{"compound": "rhombohedral LuNaS2", "space_group": "R-3m", "system": "biaxial ε∥ = +3%, (0001) plane", "method": "rev-vdW-DF2", "calculated direct gap Eg,dir [eV]": 3.263}
{"compound": "monoclinic CdZn2MgS3Se", "space_group": "Cm", "method": "r²SCAN", "mean electronic dielectric constant ε∞": 5.212, "static refractive index n(0) averaged over directions": 2.283}
{"compound": "β-cristobalite SiO2", "space_group": "I-42d", "system": "shear strain of +3.6% between the [110] and [001] directions", "method": "PET-OMat-S (machine-learned potential)", "ΔE vs. the undeformed cell [meV/atom]": 2.036, "τ [GPa]": 1.022}
{"compound": "rhombohedral NiPdCl6", "space_group": "R-3", "method": "r²SCAN", "remark": "not the ground state", "harmonic mean of the directional hole effective masses [m_e]": 2.265, "largest on-site spin moment [μ_B]": 1.509}
{"compound": "tetragonal NiZrSi2", "space_group": "P4/nmm", "method": "GGA-PBEsol", "mean atomic volume [Å³/atom]": 14.8}
{"compound": "tetragonal InCuMg2Se4", "space_group": "I-42m", "method": "PET-OMAD-S (machine-learned potential)", "lowest zone-center optical phonon frequency (negative if imaginary) [cm⁻¹]": 60.50, "lattice thermal conductivity at 300 K, averaged over x, y and z [W/(m·K)]": 5.502, "300 K lattice thermal conductivity (LTC) transverse to the c axis [W/(m·K)]": 5.867, "lattice thermal conductivity κL along c at 300 K [W/(m·K)]": 4.771, "mean κ_lat of the monoisotopic crystal at T = 300 K [W/(m·K)]": 5.590}
{"compound": "monoclinic Cu2AgNi", "space_group": "P2/m", "method": "PET-OMat-S (machine-learned potential)", "Hill shear modulus [GPa]": 49.12, "Young's modulus (Voigt–Reuss–Hill average) [GPa]": 132.1, "Poisson's ratio (Hill)": 0.344, "polycrystalline longitudinal elastic wave velocity vl [km/s]": 4.703, "transverse wave speed cT in a polycrystalline solid [km/s]": 2.291, "θD from the mean sound velocity [K]": 325.7}
{"compound": "cubic GaNiTa", "space_group": "F-43m", "method": "optB88-vdW", "remark": "doubtful: the gap is so narrow that the bands may be inverted", "CBM effective mass [m_e]": 0.22}
{"compound": "monoclinic Tl2Fr2I3Br", "space_group": "Pm", "method": "rVV10", "calculated direct gap Eg,dir [eV]": 2.649}
{"compound": "cubic Cu3Ir", "space_group": "Pm-3m", "method": "HSE", "Poisson's ratio (Hill)": 0.380, "polycrystalline longitudinal elastic wave velocity vl [km/s]": 4.461, "transverse wave speed cT in a polycrystalline solid [km/s]": 1.966, "θD from the mean sound velocity [K]": 285.2}
{"compound": "rhombohedral Al5P2As2Bi", "space_group": "R3m", "system": "biaxial ε∥ = -1%, (0001) plane", "method": "r²SCAN", "ε⊥ (normal to the (0001) plane) [%]": 0.512}
{"compound": "tetragonal CuNaC2", "space_group": "P4/mmm", "system": "-0.5% strain applied along the [100] axis", "method": "rev-vdW-DF2", "mean atomic volume [Å³/atom]": 17.0}
{"compound": "orthorhombic PtRhIrTi", "space_group": "Pmmm", "system": "-1.5% strain applied along the [100] axis", "method": "GGA-PBEsol", "lowest zone-center optical phonon frequency (negative if imaginary) [cm⁻¹]": 124.6}
{"compound": "tetragonal AlZn6Ta", "space_group": "P4/mmm", "method": "r²SCAN+SOC", "electronic density of states near the Fermi level (within about 0.2 eV) [states/eV per atom]": 0.351}
{"compound": "W3TiRh2", "space_group": "Fmm2", "method": "r²SCAN", "mean atomic volume [Å³/atom]": 15.7}
{"compound": "cubic Ti4O", "space_group": "Pm-3m", "method": "LDA+U", "mean atomic volume [Å³/atom]": 14.6}
{"compound": "tetragonal AlB4N5", "space_group": "I-4m2", "method": "r²SCAN", "harmonic mean of the directional hole effective masses [m_e]": 0.936}
{"compound": "triclinic Zr2Hg3Cs2S8", "space_group": "P-1", "method": "r²SCAN", "remark": "without LO-TO splitting", "highest Γ-point phonon frequency [cm⁻¹]": 382}
{"compound": "cubic Ir2ZnSe4", "space_group": "Fd-3m", "method": "r²SCAN", "unit-cell edge length a [Å]": 10.50, "crystal density [g/cm3]": 8.787, "average distance from each atom to its closest neighbor [Å]": 2.497}
{"compound": "tetragonal Fr5HCl4", "space_group": "I4/m", "method": "GGA-PBEsol", "K0 [GPa]": 13}
{"compound": "orthorhombic V2TiSb", "space_group": "Ama2", "method": "r²SCAN", "electronic density of states near the Fermi level (within about 0.2 eV) [states/eV per atom]": 1.238}
{"compound": "tetragonal CdRh5", "space_group": "P4/mmm", "method": "WC", "electronic density of states near the Fermi level (within about 0.2 eV) [states/eV per atom]": 1.324}
{"compound": "cuprite (Cu2O)", "measured": "volume = 12.97 Å³/atom (diffraction)", "method": "r²SCAN", "mean atomic volume [Å³/atom]": 12.8}
{"compound": "tetragonal Al2Ru3W", "space_group": "P4/mmm", "method": "PBEsol+DMFT", "largest long-lived d-shell local moment in the paramagnetic state [μ_B]": 0.062, "largest instantaneous d-electron local moment [μ_B]": 1.480, "quasiparticle mass enhancement": 1.087}